cubic barium difluoride [Fm-3m] (-1.6% biaxial strain in the (110) plane) was studied in GW (G₀W₀@r2SCAN), where its theoretical direct band gap equals 9.982 eV. Experimentally, unstrained BaF2 (Fm-3m) has a smallest direct gap of 11.0 eV (far-UV reflectance).
Within HSE06 hybrid DFT, ZnCd3SSe2Te [Cm] (+3% uniaxial strain along [010], other dimensions held) is found to have a lowest optical-branch frequency at the BZ center (negative for an imaginary mode) of 37.53 cm-1.
Within DFT (PBEsol), ScAuTe2 [R-3m] is found to have a mean atomic volume of 31.4 Å³/atom.
Pb5S4Se [I4/mmm] was studied in HISS, where its theoretical direct band gap equals 0.921 eV.
Within DFT (PBEsol), Fe6Co4NiPd [C2/m] is found to have a cell parameter a of 7.722 Å, a b lattice parameter of 6.191 Å, a lattice constant c of 6.056 Å, a calculated density of 8.903 g/cm³, a mean nearest-neighbour distance of 2.432 Å and a lattice angle β of the conventional cell of 108.5 deg.
Within r2SCAN+SOC, LaRhAs [I41md] (-0.75% biaxial strain in the (001) plane) is found to have a theoretical VBM–CBM gap of 0.00 eV.
ScTi5 [P-62m] was studied in DFT (PBEsol) (remark: without LO-TO splitting), where its ω_max(Γ) equals 276 cm-1.
Within DFT (PBEsol), ZnCuSi [F-43m] (on the lattice of AuCuSi) is found to have a resistivity ρ at 300 K of 8.0 μΩ cm.
Within SevenNet-0 (machine-learned potential), InCu2Sn4 [R-3m] is found to have a G_VRH of 10.02 GPa, a polycrystalline Young's modulus (Hill) of 28.08 GPa, a C11 of 60.23 GPa, a C12 of 40.51 GPa, a C13 of 42.27 GPa and a C33 of 55.06 GPa.
Within r2SCAN+SOC, SrNiMnZn [R3m] is found to have a net spin moment of 1.06 μ_B/atom.
Within PBEsol+D3(BJ), MgZnO2 [P-6m2] (at 8 GPa) is found to have a theoretical VBM–CBM gap of 1.34 eV. Experimentally, MgZnO2 (alloy, P63mc) has a band gap of 4.5 eV (film).
Within PBEsol+D3, barium monoaluminate [Ama2] is found to have a mean atomic volume of 14.6 Å³/atom. Experimentally, BaAl2O4 (P6322) has a volume of 14.82 Å³/atom (diffraction).